First-principles data

Hf5TiS6 [P-62m], +2% biaxial strain in the (0001) plane, other dimensions held by r²SCAN-L -> density of states within about 0.4 eV of the Fermi level 0.155 states/eV per atom, energy relative to the unstrained cell 12.62 meV/atom, mean in-plane stress, positive in tension 6.298 GPa
MgAg2Cu [I4/mmm], (110) in-plane biaxial strain of +2.4% by r²SCAN (remark: without LO-TO splitting) -> highest zone-center phonon 247 cm-1
TiIrGeSi [P4mm] by PET-OMat-S (machine-learned potential) -> lowest optical phonon at the zone centre (negative if imaginary) 47.31 cm⁻¹
L10 AuCu [P4/mmm], uniaxial strain ∥ [100]: +1% by PET-OMAD-S (machine-learned potential) (remark: without LO-TO splitting) -> highest zone-center phonon 197 cm-1
Ba2BiTaO6 [C2/m], (100) in-plane biaxial strain of +3%, no out-of-plane cell relaxation by DD-RSH-CAM -> computed smallest direct gap 4.290 eV [lab value: Ba2BiTaO6 (R-3): band gap 3.2 eV (film, 40 nm, optical absorption)]
Sb3AsS2Se4 [Cm] by r²SCAN+D3(BJ) (remark: without LO-TO splitting) -> highest zone-center phonon 244 cm-1
Zn3CdSe4 [Amm2] by HSE -> computed band gap 2.07 eV [lab value: Zn3CdSe4 (alloy, F-43m): band gap 2.46 eV (film, 15 K, photoluminescence)]
Ba2ZnF6 [P-3m1] by r²SCAN+D3(BJ)-ATM -> static dielectric constant 12.7
C2F6S [P21/m] by PET-MAD-S 1.6+D3(BJ) (machine-learned potential) -> lowest optical phonon at the zone centre (negative if imaginary) 25.75 cm⁻¹
LaTiAlGe2 [I-4m2] by GGA-PBEsol -> shear modulus (Hill average) 51.58 GPa, Young's modulus (Hill average) 130.6 GPa, elastic constant C11 149.6 GPa, elastic constant C12 78.56 GPa, elastic constant C13 57.94 GPa, elastic constant C33 149.8 GPa
HfTeH2 [R3m] by rev-vdW-DF2 -> lowest optical phonon at the zone centre (negative if imaginary) 120.2 cm⁻¹
Rb2NbCl6 [Fm-3m] by DFT-LDA -> density of states within about 0.2 eV of the Fermi level 0.892 states/eV per atom
Mg2PbS3 [P-3m1] by GGA-PBEsol -> hole mass (harmonic mean over directions) 0.396 m_e, shear modulus (Hill average) 40.74 GPa, Young's modulus (Hill average) 102.5 GPa, elastic constant C11 115.5 GPa, elastic constant C12 42.43 GPa
YCo4Ga [F-43m], uniaxial strain ∥ [001]: -2% by PET-OMat-S (machine-learned potential) -> energy relative to the unstrained cell 0.865 meV/atom, uniaxial stress, positive in tension -1.032 GPa
Sc7InO12 [Pm] by SevenNet-0 (machine-learned potential) -> volume 10.8 Å³/atom
HfPd2O6 [P-31m] by MACE-MPA-0 (machine-learned potential) (remark: without LO-TO splitting) -> highest zone-center phonon 682 cm-1
TiIrNiZn [I-4m2] by r²SCAN -> resistivity from phonons at 300 K (in the basal plane) 60.21 μΩ cm, resistivity from phonons at 300 K (along c) 4.848 μΩ cm, electron-phonon coupling constant λ 0.219, electrons' mean free path at 300 K 9.878 nm
Co3Ag2Ru3 [P3m1], same cell size and shape as Co3Ag2Cu3 by PBEsol+DMFT -> largest lasting moment of a d shell in the paramagnet 0.725 μB, largest instantaneous moment of a d shell 1.656 μB, mass enhancement of the quasiparticles 1.704
chalcopyrite ZnSnAs2 [I-42d], (001) in-plane biaxial strain of -1% by HSE -> strain normal to the (001) plane 0.964 %
ScGa3Al4N8 [P3m1] by mTASK -> hole mass (harmonic mean over directions) 0.794 m_e
Sr2ZnTe2F2 [P-4m2] by SevenNet-l3i5 (machine-learned potential) -> formation energy -2.31 eV/atom
V6B3C [Amm2], same cell size and shape as Mo6B3C by MACE-MPA-0 (machine-learned potential) -> lowest optical phonon at the zone centre (negative if imaginary) 96.46 cm⁻¹
Si4As7N [R3] by HSE -> density of states within about 0.4 eV of the Fermi level 0.125 states/eV per atom
CaAg2Ge2 [I4/mmm], uniaxial strain ∥ [110]: +2% by PET-MAD-S 1.6 (machine-learned potential) -> volume 20.5 Å³/atom [lab value: unstrained CaAg2Ge2 (I4/mmm): volume 20.49 Å³/atom (diffraction)]
CrIr3 [R-3m] by PBEsol+SOC -> magnetic moment 0.28 μB/atom
Cu2CdSiS4 [Pmn21], at 7.5 GPa by AM05 -> computed band gap 1.63 eV [lab value: Cu2CdSiS4 (wurtz-stannite, Pmn21) at ambient pressure: band gap 2.45 eV (300 K, indirect)]
Sr2AuO4 [I4/mmm] by MS-PBEl -> formation energy -1.62 eV/atom
Li2BiAsO6 [C2] by SevenNet-0 (machine-learned potential) -> volume 12.0 Å³/atom
MoAg8 [I4/mmm] by r²SCAN -> lowest optical phonon at the zone centre (negative if imaginary) 83.95 cm⁻¹
CuCN2 [Cmcm] by PBEsol+SOC -> density of states within about 0.4 eV of the Fermi level 0.543 states/eV per atom
SrLaN4 [C2] by r²SCAN+SOC -> formation energy -0.83 eV/atom
Be3Hg2Se3Te2 [Cm] by DFT-LDA (remark: doubtful: the gap is so narrow that the bands may be inverted) -> hole mass (harmonic mean over directions) 0.486 m_e